First-principles data

crystal	space group	system	method	remark	result	experiment
Al2 Co1 Ta1	I-4m2	-	PBEsol	-	electronic DOS g(EF) 0.611 states/eV per atom; average vF 3.186 10⁵ m/s	-
Al3 Sn1	C2/m	-	PBE	-	electronic DOS g(EF) 0.436 states/eV per atom; average vF 11.20 10⁵ m/s	-
CrFeZnTl	P4mm	-	PBE	not the ground state; doubtful	electronic DOS g(EF) 0.648 states/eV per atom; spin polarisation near the Fermi level -2.14 %	-
Ba2TiNbS6	P-3m1	-	revPBE	-	electronic DOS g(EF) 0.108 states/eV per atom	-
Nb1 S2 Te2 W1	P3m1	-	PBE	-	electronic DOS g(EF) 0.772 states/eV per atom	-
IrPtSi2	Pmn21	-	PBEsol	-	electronic DOS g(EF) 0.131 states/eV per atom	-
MgAl7	R-3m	-	LDA	-	electronic DOS g(EF) 0.387 states/eV per atom	-
C1 Nb2 S1	Imm2	-	r2SCAN	-	electronic DOS g(EF) 0.148 states/eV per atom	-
Ag1 Ni2 Sn1	Fm-3m	-	optB88-vdW	-	electronic DOS g(EF) 0.569 states/eV per atom; average vF 6.233 10⁵ m/s	-
S1 Se1 Sn1	P63mc	-	PBE+D3(BJ)	-	electronic DOS g(EF) 0.376 states/eV per atom	-
InGaNAs	P3m1	+3.6% uniaxial strain along [1-100]	WC	-	electronic DOS g(EF) 0.356 states/eV per atom	-
Pd	Fm-3m	-	optB86b-vdW	-	electronic DOS g(EF) 2.459 states/eV per atom; average vF 2.633 10⁵ m/s; Hill-averaged shear modulus GH 47.37 GPa; Young's modulus E in the Hill approximation 131.2 GPa; c11 224.8 GPa; c12 171.0 GPa	shear modulus = 44 GPa (ultrasonic pulse-echo overlap), Young's modulus = 124 GPa (in tension), C11 = 227.1 GPa (single crystal, 300 K), C12 = 176 GPa (fcc, 298 K)
TiNbGe2	Amm2	-0.75% biaxial strain in the (100) plane	PBE	-	electronic DOS g(EF) 0.439 states/eV per atom; average vF 5.790 10⁵ m/s; E_strain 1.502 meV per atom; average in-plane stress (tensile positive) -1.664 GPa	-
ScV	R-3m	-	PBEsol	doubtful	electronic DOS g(EF) 1.457 states/eV per atom; average vF 3.251 10⁵ m/s	-
Fe1 O2 Pb1	P4/mmm	-	PBEsol	-	electronic DOS g(EF) 1.114 states/eV per atom; average vF 1.609 10⁵ m/s; spin polarisation near the Fermi level -88.01 %; Hill-averaged shear modulus GH 38.09 GPa; Young's modulus E in the Hill approximation 103.5 GPa; c11 163.7 GPa	-
Bi1 I1	F-43m	-	r2SCAN+D3(BJ)	-	electronic DOS g(EF) 1.268 states/eV per atom; average vF 3.587 10⁵ m/s	-
Ir1 Se2	P-3m1	-	SCAN	-	electronic DOS g(EF) 0.599 states/eV per atom; average vF 4.570 10⁵ m/s	-
Ge2 Ni1 Pt1	Pmn21	-	PW91	-	electronic DOS g(EF) 0.317 states/eV per atom	-
HfN	P-6m2	-	PBE	-	electronic DOS g(EF) 0.888 states/eV per atom; structural energy difference relative to the P63/mmc form 384.6 meV per atom	-
Bi1 In1 Sb2 Te6	R3m	-	PBE+D3(BJ)	-	electronic DOS g(EF) 0.023 states/eV per atom	-
C4 Ta3 Zr1	Pmmm	-	LDA	doubtful: the k-mesh, or the interpolation on it, may be too coarse	electronic DOS g(EF) 0.362 states/eV per atom	-
TiNi	P4/nmm	+2% biaxial strain in the (001) plane	LDA	-	electronic DOS g(EF) 1.204 states/eV per atom; average vF 2.204 10⁵ m/s; E_strain 7.888 meV per atom; average in-plane stress (tensile positive) 4.851 GPa	-
Cu5 Ni1 Sn2	Amm2	at 2.5 GPa	PBE	-	electronic DOS g(EF) 0.383 states/eV per atom	-
Mo1 S2 Se2 Ta1	P3m1	at 4.5 GPa	PBE+D3(BJ)	-	electronic DOS g(EF) 0.518 states/eV per atom	-
As1 B1 P1 Tl1	R3m	on the lattice of InBPAs	BLYP	-	electronic DOS g(EF) 0.100 states/eV per atom	-
inverse perovskite Sc3AlN	-	-	PBEsol	-	electronic DOS g(EF) 0.470 states/eV per atom; Hill-averaged shear modulus GH 91.87 GPa; Young's modulus E in the Hill approximation 218.3 GPa; c11 244.6 GPa; c12 52.74 GPa; c44 89.26 GPa	Young's modulus = 249 GPa (cubic)
Ag2 Ca1 I1 N1	P4/mmm	on the lattice of Na2CaNI	LAK	-	electronic DOS g(EF) 0.022 states/eV per atom	-
Fe1 Te2	P-3m1	-	rev-vdW-DF2	not the ground state	electronic DOS g(EF) 1.234 states/eV per atom; average vF 2.498 10⁵ m/s; spin polarisation near the Fermi level -65.18 %; maximum local spin moment 1.082 μ_B; structural energy difference relative to the Pnnm form 135.1 meV per atom	-
Ti2CN	P4/mmm	+2% uniaxial strain along [100]	PBEsol	-	electronic DOS g(EF) 0.312 states/eV per atom; average vF 6.046 10⁵ m/s; E_strain 5.648 meV per atom; uniaxial stress (+ tensile, − compressive) 9.434 GPa	-
Ga1 Nd2 O6 Sc1	P4/mmm	at 10 GPa	LDA	-	electronic DOS g(EF) 2.310 states/eV per atom; spin polarisation near the Fermi level 100 %; maximum local spin moment 2.884 μ_B	-
N1 V1	P63mc	+1.5% biaxial strain in the (0001) plane, other dimensions held	SCAN	-	electronic DOS g(EF) 0.481 states/eV per atom; average vF 2.348 10⁵ m/s	-
Co2 Fe5 Ni3	P4/mmm	-	rev-vdW-DF2	-	electronic DOS g(EF) 0.918 states/eV per atom; spin polarisation near the Fermi level -60.89 %; maximum local spin moment 2.627 μ_B	-